Simulation summary

wurtzite InAs (P63mc)
functional: PET-MAD-S 1.6 (machine-learned potential)
remark: without LO-TO splitting
highest Γ-point phonon frequency: 210 1/cm
experiment: InAs (P63mc): highest zone-centre phonon 217.2 cm⁻¹ (nanostructure, 78 K, Raman scattering)

GaAl3N4 (P3m1)
functional: PET-OMAD-S+D3(BJ) (machine-learned potential)
V/N: 10.5 Å³ per atom

ordered PtS0.5Se1.5 (P-1)
functional: optB88-vdW
remark: doubtful: it relaxed to a cell whose proportions differ from the given one's by over 8%
enthalpy of formation: -0.41 eV/atom

TiSiC2 (P63mc), +2% biaxial strain in the (0001) plane
functional: PBE
V/N: 12.1 Å³ per atom

Na2Cd3Te4 (P-43m)
functional: MS2
hole effective mass (harmonic mean over directions): 0.305 m_0

V2O5 (I4/mmm), P = 1.5 GPa
functional: PBE
V/N: 15.4 Å³ per atom
experiment: V2O5 (Pmmn) at ambient pressure: volume 12.80 Å³/atom (292 K, diffraction)

GaBO3 (R-3c), lattice fixed to that of AlBO3
functional: GW (G0W0@PBE)
theoretical Eg: 7.63 eV

Ni (Fm-3m)
functional: PBE
bulk elastic modulus: 195 GPa
experiment: bulk modulus 186 GPa

Li3AsO4 (I4/mmm)
functional: PBE+rVV10L
conduction-band effective mass: 1.00 m_0

TaWCN (Pmm2)
functional: WC
near-Fermi-level density of states (DOS, window half-width ≈ 0.2 eV): 0.094 states/eV per atom

MnFe4O7 (C2/c)
functional: PBE+U
enthalpy of formation: -1.70 eV/atom

AuAgPb2 (Fm-3m)
functional: PBE
bulk elastic modulus: 58 GPa

W2MoSi6 (C222), -2.4% biaxial strain in the (100) plane
functional: PET-OMat-S (machine-learned potential)
remark: without LO-TO splitting
highest Γ-point phonon frequency: 447 1/cm

CdCl2, sheet, -0.8% biaxial strain in its plane
functional: SevenNet-0 (machine-learned potential)
energy difference ΔE with respect to the unstrained lattice: 0.649 meV atom⁻¹
mean in-plane stress (σxx + σyy)/2 (negative in compression): -0.302 N/m

GeInSbS4 (I-4m2)
functional: RPBE
remark: doubtful
near-Fermi-level density of states (DOS, window half-width ≈ 0.2 eV): 0.089 states/eV per atom

CoNiZn8O10 (Cm)
functional: r2SCAN
largest on-site spin moment: 2.630 Bohr magnetons

TaMo2ReS8 (Pmm2), biaxially strained by +1% in the (010) plane
functional: PBE+D3(BJ)
maximum distance from S to its first-shell neighbors: 2.453 Å
out-of-plane strain normal to (010): -0.338 %

MoS2, 2D sheet
functional: PBE
conduction band minimum below the vacuum level: 4.25 eV

AlAg (Cmmm)
functional: PBEsol
near-Fermi-level density of states (DOS, window half-width ≈ 0.2 eV): 0.270 states/eV per atom
⟨vF⟩: 10.23 10⁵ m/s

ordered PbSe0.75S0.25 (Pm-3m)
functional: PBE
conduction-band effective mass: 0.17 m_0

ordered AlP0.25As0.75 (P3m1)
functional: r2SCAN
conduction-band effective mass: 0.36 m_0

HgZnSiSe2S2 (P-4), ε_biax = +3% in the (110) plane, all other strains zero
functional: MACE-MPA-0 (machine-learned potential)
energy difference ΔE with respect to the unstrained lattice: 10.13 meV atom⁻¹
mean in-plane stress (negative in compression): 2.027 GPa

SnSi4C (P3m1), -0.8% biaxial strain in the (0001) plane
functional: SCAN
near-Fermi-level density of states (DOS, window half-width ≈ 0.2 eV): 0.188 states/eV per atom

CaMgAsBr (Pmm2)
functional: PBEsol
enthalpy of formation: -1.04 eV/atom